First-principles data

formula, space group, system, measured, functional, V/N [A^3/atom]
trigonal LaNi₂As₂ (lanthanum nickel arsenide), "P3̄m1, no. 164", -, -, PET-OMat-S (machine-learned potential), 19.2
Ti5Ga, Cmmm, +3% uniaxial strain along [001], -, mBEEF, 16.6
tetragonal ordered Ga₀.₅Al₀.₅N, "P4/mmm, no. 123", biaxially strained by -1% in the (100) plane, -, DFT-PBEsol, 8.7
InAl3N2As2, P3m1, +0.5% biaxial strain in the (11-20) plane, -, DFT-PBEsol, 17.5
orthorhombic MgZr₃N (magnesium zirconium nitride), "Pmmm, no. 47", -, -, r2SCAN+SOC, 19.1
trigonal ordered Cs₀.₅K₀.₅Se₀.₅S₀.₅, "P3m1, no. 156", -, -, DFT (r2SCAN), 38.2
tetragonal RbNa₂OCl, "P4/mbm, no. 127", -, -, PBEsol+D3(BJ), 21.5
orthorhombic ordered Hf₀.₂₅Ti₀.₇₅Ir, "Imm2, no. 44", -, -, DFT (r2SCAN), 15.5
TlSe-type In₀.₅Ga₀.₅Te, "I4/mcm, no. 140", under an applied pressure of 1 GPa, -, HISS+SOC, 29.5
tetragonal ZrGeO₄, "I4₁/amd, no. 141", biaxially strained by -1% in the (001) plane, unstrained ZrGeO4 (I41/a): volume 10.41 Å³/atom (diffraction), optPBE-vdW, 12.0
hexagonal HgO (mercury oxide), "P6₃mc, no. 186", -, HgO (Imm2): volume 16.13 Å³/atom (diffraction), LDA+U, 16.8
LaAu2Ge2, I4/mmm, -, -, MS0, 20.4
cubic intermetallic HfRhCuAl, "F4̄3m, no. 216", -, -, DFT (r2SCAN), 15.1
TiCu2Al, Fm-3m, -3% uniaxial strain along [110], unstrained TiCu2Al (Fm-3m): volume 13.66 Å³/atom (diffraction), HISS, 13.3
orthorhombic ordered W₀.₅Mo₀.₅O₂, "Cmmm, no. 65", under uniaxial strain of -1.5% in the [001] direction, -, r2SCAN-L, 11.0
hexagonal CuCNS, "P6₃mc, no. 186", -, CuCNS (Pbca): volume 16.53 Å³/atom (diffraction), PET-OMat-S (machine-learned potential), 17.5